Computed values

r²SCAN run on CsPbTlBr6 (11-20) in P312, trigonal, 7.5-Å-thick slab finished: valence band maximum below the vacuum level = 6.95 eV
TASK run on GaAlN2 in Pna21, (010) surface, 12.6 Å film finished: valence band maximum below the vacuum level = 5.90 eV
HSE06 run on ordered In0.5Ga0.5Bi (110) in I-42d, tetragonal, 6.9-Å-thick slab finished: valence band maximum below the vacuum level = 4.41 eV
r2SCAN+D3(BJ)-ATM run on In2Ga3N3As2 (010) in Cm, monoclinic, 3.6-Å-thick slab finished: valence band maximum below the vacuum level = 5.47 eV
PBEsol run on AlVO4 in Cmcm, (110) surface, 13.6 Å film finished: valence band maximum below the vacuum level = 7.75 eV
PBEsol run on Al5P3AsSb in R3m, (11-20) surface, 4.0 Å film finished: valence band maximum below the vacuum level = 5.73 eV
LDA run on ordered Ca2NCl0.5I0.5 (11-20) in R-3m, rhombohedral, 3.7-Å-thick slab finished: valence band maximum below the vacuum level = 2.93 eV
HSE06 run on ordered In0.8Al0.2P0.2Sb0.8 (100) in Imm2, orthorhombic, 8.9-Å-thick slab finished: valence band maximum below the vacuum level = 5.09 eV
r2SCAN+D4 run on CuSO4 in P21/m, monoclinic, 2D sheet, 1 monolayer (remark: not the ground state) finished: valence band maximum below the vacuum level = 7.71 eV
HSE12 run on RbCaCO3F in P-6m2, (11-20) surface, 10.2 Å film finished: valence band maximum below the vacuum level = 7.02 eV
LDA run on rutile TiO2 (001) in P42/mnm, tetragonal, 7.4-Å-thick slab finished: valence band maximum below the vacuum level = 5.70 eV; vs lab value: ionisation energy 7.57 eV (single crystal, (001) face, UPS work function plus XPS valence-band edge)
EV93 run on BaZnSe2 in P42/m, (101) surface, 12.8 Å film finished: valence band maximum below the vacuum level = 5.06 eV
HSE12s run on BaNCOI (001) in Pnma, orthorhombic, 5.9-Å-thick slab finished: valence band maximum below the vacuum level = 7.19 eV
AM05 run on SrSnO3 (110) in Cmcm, orthorhombic, 12.2-Å-thick slab finished: valence band maximum below the vacuum level = 4.37 eV; vs lab value: SrSnO3 (Pnma): ionisation energy 8.024 eV (film, 11 nm, in situ UPS)
PBEsol run on Ca2NF (001) in Fd-3m, cubic, 12.3-Å-thick slab finished: valence band maximum below the vacuum level = 2.97 eV
PBEsol+D3(BJ) run on Sr2ZnPBi (010) in P21/m, monoclinic, 8.9-Å-thick slab finished: valence band maximum below the vacuum level = 4.02 eV
HISS+SOC run on ordered Cd0.25Zn0.75S0.5Te0.5 (11-20) in P3m1, trigonal, 10.3-Å-thick slab finished: valence band maximum below the vacuum level = 5.92 eV
HSE06 run on Al2SiSe (110) in I-42d, tetragonal, 4.0-Å-thick slab finished: valence band maximum below the vacuum level = 5.60 eV
PBEsol run on Ti2Ru3Sb2 (11-20) in R3m, rhombohedral, 10.9-Å-thick slab finished: valence band maximum below the vacuum level = 4.23 eV
PBEsol run on ordered Ga0.2Al0.8P0.2Sb0.8 (100) in Imm2, orthorhombic, 4.3-Å-thick slab finished: valence band maximum below the vacuum level = 5.28 eV
HSE12s run on ordered WS1.5Te0.5 in C2/m, monoclinic, 2D sheet, 1 monolayer (remark: doubtful) finished: valence band maximum below the vacuum level = 6.21 eV
PBEsol run on Pb3Sn2SSe4 (100) in I4/mmm, tetragonal, 4.2-Å-thick slab finished: valence band maximum below the vacuum level = 4.76 eV
PBEsol run on ordered BeSn0.5Ge0.5P2 (100) in I-4, tetragonal, 5.3-Å-thick slab (remark: doubtful: the cells may differ in a second way, such as a distortion that only some of them made, so their differences needn't come from the stated change) finished: valence band maximum below the vacuum level = 4.86 eV
r²SCAN run on ordered W0.5Mo0.5S1.5Se0.5, 2D sheet (remark: doubtful) finished: valence band maximum below the vacuum level = 5.65 eV
r²SCAN run on AgP2VS6, Zn replacing P in a sheet, 1/4 substitution (remark: not the ground state; doubtful) finished: valence band maximum below the vacuum level = 6.16 eV
PBEsol run on Ca2AlGeAs (010) in P21/m, monoclinic, 16.9-Å-thick slab finished: valence band maximum below the vacuum level = 3.69 eV
rev-vdW-DF2 run on SrCaMgP2 in Cmc21, (110) surface, 8.2 Å film finished: valence band maximum below the vacuum level = 3.25 eV
r²SCAN run on hexagonal diamond Si (10-11), H-passivated thin film, t = 7.3 Å finished: valence band maximum below the vacuum level = 4.91 eV
r²SCAN run on Pb4SnSSe4 in I4/m, (100) surface, 4.8 Å film finished: valence band maximum below the vacuum level = 4.54 eV
PBEsol run on Cu2ZnBr4 (101) in I-42m, tetragonal, 5.0-Å-thick slab finished: valence band maximum below the vacuum level = 5.47 eV
HSE06 run on Cd2HgTe3 (010) in Imm2, orthorhombic, 20.7-Å-thick slab finished: valence band maximum below the vacuum level = 5.48 eV
HSE06 run on K6O2Se in P-31m, (11-20) surface, 6.9 Å film finished: valence band maximum below the vacuum level = 2.68 eV